DFT results

anglesite (PbSO4) (#62) by revPBE+D3 (remark: D3 may have made this false) -> unit-cell parameter a 8.594 angstrom, cell length b 5.473 angstrom, unit-cell edge length c 7.089 angstrom [measured: a = 8.48 Å (synchrotron powder XRD, on the paper's own axes)]
1T-SnS2 by LDA -> heat of formation -0.43 eV atom⁻¹ [measured: formation enthalpy = -40 kcal/mol (298 K)]
orthorhombic PdS2 by r2SCAN -> heat of formation -0.34 eV atom⁻¹ [measured: formation enthalpy = -81 kJ/mol (298 K, thermochemical tables)]
fayalite (Fe2SiO4) by rev-vdW-DF2 (remark: in its own antiferromagnetic order) -> net spin moment 0.00 μB per atom
NdAlGe (#109) by r2SCAN -> vL 5.14 km/s, transverse speed of sound 3.10 km/s, Debye temp. 361 K
CsTmZnTe3 (Cmcm), on the r2SCAN+rVV10 structure by r2SCAN+rVV10 with independent particles and HSE06's gap, where absorption reaches 1 per μm (remark: 4f levels left out) -> calculated optical band gap 2.41 eV
brucite (Mg(OH)2) by RPBE (remark: it relaxed far from the starting structure) -> B0 17 GPa [measured: bulk modulus = 42 GPa (brucite)]
Sc3CrO6 (#148) by r2SCANh -> calculated Eg^dir 4.46 eV
EuZn2P2 (P-3m1) by rev-vdW-DF2 -> unit-cell parameter a 4.063 angstrom, unit-cell edge length c 6.801 angstrom [measured: a = 4.078, c = 6.983 Å (15 K, powder XRD)]
NaCeP2Se6 (#14) by r2SCAN -> μ_spin(Ce) 1.01 Bohr magnetons
HgCl (#139) by HSE06+D3 (remark: the highest polar mode's) -> zone-center TO phonon frequency 237 cm^-1
NaCl-type SrSe by optB88-vdW -> elastic stiffness constant C33 105 GPa, elastic stiffness constant C44 21.4 GPa, elastic stiffness constant C66 21.4 GPa
carlinite (Tl2S), r2SCAN+rVV10 optimized structure by G0W0 from r2SCAN, plus r2SCAN's shift by spin-orbit coupling -> calculated Eg^dir 1.55 eV [measured: band gap = 1.12 eV (anti-CdI2-type superstructure, optical absorption)]
AuCl3 (#14) by AM05 (remark: it relaxed far from the starting structure) -> unit-cell parameter a 10.450 angstrom, cell length b 11.768 angstrom, unit-cell edge length c 10.033 angstrom, lattice angle β 116.03 deg [measured: a = 6.57, b = 11.04, c = 6.44 Å (X-ray cell quoted from Acta Cryst. 11, on the paper's own axes)]
LaAu (#62) by PBE+D3 -> volume 26.8 Å³/atom
Nd4InSbS9 (P43212) by RPBE -> heat of formation -1.46 eV atom⁻¹
pyrite-type PtAs2 by PBE0 -> isotropic shear modulus 106 GPa, Young's modulus (isotropic average) 262 GPa, effective isotropic Poisson ratio 0.231, elastic stiffness constant C11 355 GPa, elastic stiffness constant C12 66.0 GPa, elastic stiffness constant C13 66.0 GPa
Rb3Nb2AsSe11 (Cc) by PBE -> calculated VBM–CBM gap 1.17 eV
Ti2Ga (#194) by BLYP -> net spin moment 0.00 μB per atom
rock-salt ThN (Fm-3m) by r2SCAN+rVV10 -> heat of formation -1.80 eV atom⁻¹ [measured: formation enthalpy = -391.2 kJ/mol, or -2.027 eV/atom (298.15 K, National Bureau of Standards selected value)]
rock-salt ZrN (Fm-3m) by optB86b-vdW -> volume 12.0 Å³/atom [measured: volume = 11.99 Å³/atom (diffraction)]
CsCl-type TlBr (Pm-3m) by PBEsol (remark: of the electrons alone, at long wavelengths) -> index of refraction (n) 2.58, double refraction 0.000 [measured: refractive index = 2.339 (cubic, at 10000 nm)]
Ba2EuSbO6 (#225) by HSEsol -> unit-cell parameter a 8.423 angstrom [measured: a = 8.489 Å]
chalcopyrite CuInS2 (#122) by LDA -> vL 4.94 km/s, transverse speed of sound 2.39 km/s, Debye temp. 291 K [measured: Debye temperature = 273 K (roquesite, extrapolated to 0 K)]